Calculated properties

When the (110) surface of Ag2CdSiTe3Se (Cm) is calculated with DFT (r2SCAN), the γ_surf is 0.30 J m⁻².

We ran DFT (r2SCAN) on a (111)-oriented η-Ti₄Cu₂O surface and found that its γ_surf is 2.09 J m⁻².

When the strontium indium phosphide SrInP (P4/nmm) is calculated with DFT (r2SCAN), the calculated density is 4.44 g/cm^3, the energy above the convex hull of competing phases is 48 meV atom⁻¹, the cohesive energy (E_coh) is 3.41 eV per atom and the N(EF) is 0.20 per eV per atom.

We ran r²SCAN+U on BiNi₂BP₂O₁₀ (P2₁/m) and found that its cell volume per atom is 10.8 Å3/atom. Experimentally, BiNi2BP2O10 (P21/m) has a volume of 10.81 Å³/atom (293 K, diffraction).